Simulation summary

[r2SCAN meta-GGA] In4Al3N7 [R3m, rhombohedral]: average volume per atom = 13.3 A^3/atom
[r2SCAN meta-GGA] Pb3SSe2 [C2/m]: average volume per atom = 28.5 A^3/atom
[HSE06 hybrid DFT] WZrTa2Ge2 [I4mm]: average volume per atom = 17.4 A^3/atom
[Stillinger-Weber (force field)] zinc telluride [R3m, rhombohedral]: average volume per atom = 28.4 A^3/atom; vs observed: ZnTe (F-43m): volume 28.22 Å³/atom (diffraction)
[PET-OMat-S+D3(BJ) (machine-learned potential)] cubic dicalcium stannide, +2% uniaxial strain along [001]: average volume per atom = 35.1 A^3/atom
[PET-OMAD-S (machine-learned potential)] Sc2RuIr [P4/mmm, tetragonal]: average volume per atom = 16.0 A^3/atom
[HSE06 hybrid DFT] KI2 [C2/m, monoclinic]: average volume per atom = 50.6 A^3/atom
[HSE06 hybrid DFT] L12 MnNi3 [Pm-3m, cubic]: average volume per atom = 11.6 A^3/atom; vs observed: volume 11.60 Å³/atom (diffraction)
[MS2] NaBeP [P63/mmc, hexagonal]: average volume per atom = 16.9 A^3/atom
[PBEsol+D3] ZnBeSe2 [I-42d, tetragonal]: average volume per atom = 19.0 A^3/atom
[GGA-PBEsol] Rb4AuI2Cl [P2/m]: average volume per atom = 42.9 A^3/atom
[r2SCAN meta-GGA] ZrTiRu2N4 [Pmmm, orthorhombic]: average volume per atom = 10.3 A^3/atom
[GGA-PBEsol] YCu3P2 [P-3m1]: average volume per atom = 14.4 A^3/atom
[SOGGA] Ti2Cr [Cmcm, orthorhombic], -1.5% biaxial strain in the (001) plane: average volume per atom = 14.3 A^3/atom
[GGA-PBEsol] Zr2Al3 [P4/m, tetragonal]: average volume per atom = 18.2 A^3/atom
[HSE06+D3(BJ)] LuSbI6 [C2, monoclinic], -1% biaxial strain in the (001) plane: average volume per atom = 38.5 A^3/atom
[HSE06 hybrid DFT] full-Heusler MnCo2Ge, at 5 GPa: average volume per atom = 11.4 A^3/atom
[r2SCAN meta-GGA] Cs2NaInI4 [P2/m, monoclinic], +3% biaxial strain in the (001) plane: average volume per atom = 49.0 A^3/atom
[PET-MAD-S 1.6 (machine-learned potential)] InGeGaSe3 [Fmm2, orthorhombic]: average volume per atom = 23.1 A^3/atom
[GGA-PBEsol] zinc-blende copper monoxide, +2.4% uniaxial strain along [110]: average volume per atom = 11.0 A^3/atom; vs observed: unstrained CuO (C2/c): volume 9.85 Å³/atom (diffraction)
[PET-OMAD-S (machine-learned potential)] Ga2AlN3 [I-4m2]: average volume per atom = 11.1 A^3/atom
[HSE06 hybrid DFT] Mg2CuAl [Amm2, orthorhombic]: average volume per atom = 17.8 A^3/atom
[Stillinger-Weber (force field)] ordered Cd0.625Hg0.375S [P3m1, trigonal], -3% biaxial strain in the (0001) plane: average volume per atom = 23.9 A^3/atom
[r2SCAN meta-GGA] Sr4Sc4In3Ga [I4mm, tetragonal], -2% uniaxial strain along [110]: average volume per atom = 31.2 A^3/atom